rhombohedral BaClNSr(11-20) surface (No. 160), film thickness 15.7 Å / HSE12s / calculated smallest direct gap 1.693 eV
Li2ZnSiS4 (I-4), (100) surface, 13.8 Å film / HSE06 / calculated smallest direct gap 4.219 eV
trigonal Cd2Mg2S3Te(11-20) surface (No. 156), film thickness 6.3 Å / HSE06 / calculated smallest direct gap 2.831 eV
monoclinic HfS5Se3Sn3 (No. 6), two-dimensional structure, 2 ML / HISS / calculated smallest direct gap 1.902 eV / hole mass (harmonic mean over directions) 0.316 m_e
monoclinic BiO4Y (No. 15) / r2SCAN / calculated smallest direct gap 1.337 eV
monoclinic CuIrS2 (No. 11) / HSE12 / calculated smallest direct gap 2.472 eV
monoclinic PtSSe3Zr (No. 6), two-dimensional structure, 3 ML / sX-LDA / calculated smallest direct gap 0.674 eV
monoclinic AlGaInP3(010) surface (No. 9), film thickness 11.9 Å / GW (G₀W₀@PBEsol) / calculated smallest direct gap 2.514 eV
orthorhombic MoN3Y(100) surface (No. 40), film thickness 7.4 Å / r2SCAN / calculated smallest direct gap 2.338 eV
trigonal BiCl6CsPb (No. 149) / PBEsol / calculated smallest direct gap 3.448 eV
rhombohedral BiKSe2(11-20) surface (No. 160), film thickness 6.3 Å / HLE16 / calculated smallest direct gap 1.603 eV; vs experiment: bulk BiKSe2 (alloy, Fm-3m): band gap = 0.84 eV (diffuse reflectance)
Ba2MgBi2 (Cmc21) / r²SCAN+D4+SOC / calculated smallest direct gap 0.448 eV